MnHgTe2 [P-4m2], +1.5% biaxial (001) strain at constant perpendicular cell length by LDA → maximum local spin moment 3.957 μ_B, E(ε) − E(0) 4.140 meV/atom, mean biaxial stress (tension positive) 1.407 GPa
ordered NiGa0.5Al0.5 [P4/mmm] by PW91 (remark: doubtful: it includes the strain energy of another functional's geometry) → E_f -0.50 eV per atom
nantokite (copper(I) chloride), -1% strain applied along the [001] axis by PBEsol (remark: without LO-TO splitting) → highest Γ-point phonon frequency 170 cm-1 [measured: unstrained CuCl (F-43m): highest zone-centre phonon 166 cm⁻¹ (4.2 K, inelastic neutron scattering)]
SnRuSr2O6 [I4/m], +3% strain applied along the [110] axis by PBE → density of states within about 0.2 eV of the Fermi energy 0.435 states/eV per atom, spin polarisation near the Fermi level -99.69 %, maximum local spin moment 1.356 μ_B
ordered W0.5Mo0.5O3 [Imma] by SCAN → calculated E_gap 0.46 eV
ordered Ga0.5Al0.5N [P3m1] by PBEsol → E_f -1.02 eV per atom
ordered In0.75Ga0.25P [I-42m], lattice parameters set to In3GaSe4 values by LDA → calculated E_gap 0.00 eV [measured: In0.75Ga0.25P (P63mc): band gap 1.6 eV (nanostructure, 10 K, photoluminescence assigned to band-to-band emission)]
Ti5Ge3 [P63/mcm] by PBEsol → average volume per atom 15.7 Å^3/atom [measured: volume 16.06 Å³/atom (diffraction)]
ordered CdS0.25Se0.75 [Pmmm] by PBEsol → average volume per atom 21.6 Å^3/atom
magnesium hafnate (MgHfO3) [P4mm], lattice parameters set to MgTiO3 values by PBE (remark: doubtful) → reciprocal of the direction-averaged inverse hole effective mass 1.456 m0
Zr2TiSnS8 [C2/m], +0.8% biaxial strain in the (100) plane by PBE → average volume per atom 23.6 Å^3/atom
W3NbGe2Si6 [Cm] by WC → density of states within about 0.4 eV of the Fermi energy 0.246 states/eV per atom
Ga2InP3 [I-4m2], -2.4% strain applied along the [100] axis by PBEsol → CBM effective mass 0.10 m0
CsCl-type AgLi [Pm-3m] by PBE → B0 43 GPa
Li2MnF6 [P-31c], +3% uniaxial strain along [0001] by PBE → magnetic moment 0.33 μ_B/atom
NiPt7Ge3Si5 [Pm], biaxially strained by -1.2% in the (001) plane by r2SCAN → density of states within about 0.4 eV of the Fermi energy 0.267 states/eV per atom
FeGaIn2Te6 [P-6m2] by r²SCAN+rVV10 → magnetic moment 0.35 μ_B/atom
marcasite-type osmium diantimonide by optB88-vdW → calculated E_gap 0.38 eV [measured: band gap 0.2 eV]
niobium pentafluoride (NbF5) [I4/m] by PBE+rVV10L → calculated E_gap 4.44 eV
RhLaSi3 [I4mm], lattice parameters set to LaRhGe3 values by PBEsol → density of states within about 0.2 eV of the Fermi energy 0.367 states/eV per atom, unscreened plasma energy averaged over polarisation directions 3.866 eV, ab-plane unscreened plasma frequency 3.950 eV, Drude ħω_p (c-axis component) 3.692 eV, ρ0λ averaged over transport directions 18.59 10⁻¹⁶ Ω m², bulk resistivity × MFP, basal plane 18.26 10⁻¹⁶ Ω m²
PtNa2H4 [I4/mmm], biaxially strained by +3% in the (100) plane by PBEsol → E(ε) − E(0) 3.506 meV/atom, mean biaxial stress (tension positive) 1.552 GPa
Sc3Al2N5 [C2/m] by RPBE (remark: doubtful: it includes the strain energy of another functional's geometry) → E_f -1.34 eV per atom
manganese telluride (MnTe) [Cmcm] by PBEsol → E_f -0.04 eV per atom [measured: MnTe (P63/mmc): formation enthalpy -108.7 kJ/mol (298 K)]
tungsten trisulfide (WS3) [P4/ncc], at 1.5 gigapascals by PET-OMat-S (machine-learned potential) → average volume per atom 24.3 Å^3/atom
CoAg [P4/nmm] by MACE-MPA-0 (machine-learned potential) → elastic stiffness coefficient c44 50.72 GPa, VRH Poisson's ratio 0.337, longitudinal sound speed in the polycrystalline material 4.140 km/s, polycrystalline transverse sound velocity 2.053 km/s, elastic Debye temperature θD 280.1 K
ordered In0.375Ga0.625Se, 2D form by LDA (remark: doubtful) → ionisation energy 5.98 eV
perovskite sodium zinc fluoride by r2SCAN → average volume per atom 11.5 Å^3/atom [measured: volume 11.72 Å³/atom (293 K, diffraction)]
zirconium triselenide (ZrSe3) [P21/m], +2% [010] uniaxial strain, lateral dimensions fixed by GFN1-xTB (tight binding) → E(ε) − E(0) 2.886 meV/atom, σ (uniaxial, tension positive) 2.097 GPa
face-centered cubic scandium by WC (remark: doubtful: it includes the strain energy of another functional's geometry) → energy with respect to the hexagonal close-packed structure 46.62 meV/atom
low cristobalite (silica), -1% strain applied along the [110] axis by PBE0@PBE → calculated E_gap 8.05 eV [measured: unstrained SiO2 (amorphous): band gap 8.9 eV (approximate)]
CuSiO3 [Pmn21] by PBE → ρ 3.215 g/cm3, mean distance to the closest neighbouring atom 1.670 Å, lattice constant a 2.854 Å, lattice parameter b 5.113 Å, unit cell dimension c 9.884 Å, average Cu-site bond length (4 nearest neighbors) 2.094 Å
BaSrHf2O6 [Imm2], +1.12% shear strain between [100] and [010] by PBEsol → CBM effective mass 0.59 m0